MgPd5Al4 (space group P4/mmm), (110) surface, 8.6 Å film
functional: HSE06
computed bandgap energy: 0.00 eV

Ca₂Cu₄PtGe₃ (space group C222), silicon atom occupying a germanium lattice site (4-fold site), substituted fraction x = 1/9
functional: PBEsol
density of states N(E) averaged over approximately E_F ± 0.4 eV: 0.402 states/eV per atom

SrAuBi (space group F-43m), (110) surface, 12.5 Å film
functional: BEEF-vdW
computed E_g^dir: 0.149 eV

Ba₂SrPbSe₄ (space group P2/m), neutral selenium vacancy (next to 3 Ba, 2 Pb and 1 Sr), 32-atom supercell
functional: HSE06
computed maximum bandgap in the neighbourhood of the Fermi energy: 1.474 eV
computed electronic gap between occupied and empty levels: 1.272 eV

HfV₂SnS₈ (space group Pm), nanosheet, 2L
functional: rev-vdW-DF2
net magnetic moment μ: 0.17 μB/atom

Ca₄MgAg (space group P4/mmm), gold atom occupying a silver lattice site, substituted fraction x = 1/4
functional: r2SCAN+rVV10
ΔE_sub: -1.12 eV

CaGa₄O₇ (space group C2/c), carbon atom occupying an oxygen lattice site (site 2 of 4), 3.57% C doping
functional: mBEEF
computed maximum bandgap in the neighbourhood of the Fermi energy: 2.378 eV
computed electronic gap between occupied and empty levels: 2.378 eV

NbVMo₃ (space group Cmcm)
functional: PET-OMAD-S (machine-learned potential)
formation energy: -0.09 eV per atom

Sc₆TaO₁₂(112̄0) slab (space group R3̄), film 9.2 angstroms in thickness
functional: r2SCAN
ionization energy: 5.51 eV

IrO2 (space group P42/mnm), P substituting for Ir, 1 in 8
functional: MS2
density of states N(E) averaged over approximately E_F ± 0.4 eV: 0.378 states/eV per atom

CuTa₂O₆(1 0 0) slab (space group Imm2), film 8.5 angstroms in thickness
functional: PBEsol
computed bandgap energy: 0.29 eV
experiment: bulk CuTa2O6 (phase not stated): band gap = 2.4 eV

MgAg₂SnSe₄ (space group I4̄2m), arsenic atom occupying a selenium lattice site, 5% As doping
functional: r2SCAN
net spin magnetization integrated over the cell: 1 Bohr magnetons
highest spin moment of any atom: 0.313 Bohr magnetons

BaCuSF, (100)-cut slab, approx. thickness 8 Å, Br instead of the outermost F
functional: r2SCAN
ionization energy: 4.78 eV

ZrPd₂Ag(1 1 0) slab (space group P4/mmm), film 9.7 angstroms in thickness
functional: vdW-DF-cx
E_vac − E_F: 4.11 eV

Ti₄NbNi₃Ge₄ (space group Pm), neutral nickel vacancy (3-fold site), 24-atom supercell
functional: r2SCAN+rVV10
density of states N(E) averaged over approximately E_F ± 0.4 eV: 0.673 states/eV per atom

InGaSb₂(1 1 0) slab (space group Pmc2₁), film 7.7 angstroms in thickness
functional: HSE06
computed bandgap energy: 1.20 eV
experiment: bulk Ga0.5In0.5Sb (alloy, F-43m): band gap = 0.43 eV

NbMoN₂(112̄0) slab (space group P6₃/mmc), film 5.8 angstroms in thickness
functional: LDA
remark: doubtful: it includes the strain energy of another functional's geometry
E_surf: 2.96 J/m2

Bi4STe5 (space group P1), Sb substituting for Te (site 5 of 5), 1 in 15
functional: PET-OMat-S+D3(BJ) (machine-learned potential)
ΔE_sub: 0.75 eV

Ba₂Al₇Ge (space group P4̄m2), lead atom occupying an aluminum lattice site (site 3 of 5), substituted fraction x = 1/28
functional: PBEsol
ΔE_sub: 0.23 eV

BaScAu(1 0 1) slab (space group P4/nmm), film 12.1 angstroms in thickness
functional: HSE03+SOC
remark: doubtful: it includes the strain energy of another functional's geometry
E_surf: 0.77 J/m2

Mg₆Pd₂Zn (space group P3̄m1), tin atom occupying a magnesium lattice site (next to 3 Mg, 3 Pd and 1 Zn), substituted fraction x = 1/24
functional: MACE-MPA-0 (machine-learned potential)
ΔE_sub: -0.06 eV

Al₆PAs₅(0 1 0) slab (space group Cm), film 18.0 angstroms in thickness
functional: LDA
ionization energy: 5.57 eV

Mg₂CdZnSe₄(1 0 0) slab (space group I4̄2m), film 11.8 angstroms in thickness
functional: r2SCAN
ionization energy: 6.24 eV

YTaN₂O(1 1 0) slab (space group Pmc2₁), film 9.4 angstroms in thickness
functional: r2SCAN+D3(BJ)
computed bandgap energy: 2.76 eV
experiment: bulk YTaN2O (alloy, Pnma): band gap = 2.1 eV (diffuse reflectance)